We ran HSE06 on Ca2Ga3Si3O12F (space group P21/m) and found that its calculated band-gap energy is 5.66 eV.

When MnTe (space group P4/nmm) is calculated with r2SCAN+rVV10, the calculated band-gap energy is 1.29 eV. As measured, MnTe (NiAs type, P63/mmc) has a band gap of 1.27 eV.

When ordered Ga0.2Al0.8As (space group No. 36) is calculated with HSE06, the calculated band-gap energy is 2.16 eV.

We ran HSE06 on ordered Sc2Se2.5S0.5 (space group No. 12) and found that its calculated band-gap energy is 0.41 eV.

When MgAs2 (space group No. 98) is calculated with r²SCAN, the calculated band-gap energy is 1.18 eV.

We ran DD-RSH-CAM with spin-orbit coupling on YBO3 (space group R-3c) and found that its calculated band-gap energy is 8.99 eV.

We ran HSE06 on Be3N2 (space group No. 194) and found that its calculated band-gap energy is 4.65 eV. As measured, Be3N2 (Ia-3) has a band gap of 3.8 eV (film, ellipsometry).

When LiGaGe2N4 (space group No. 7) is calculated with HSE06, the calculated band-gap energy is 4.00 eV.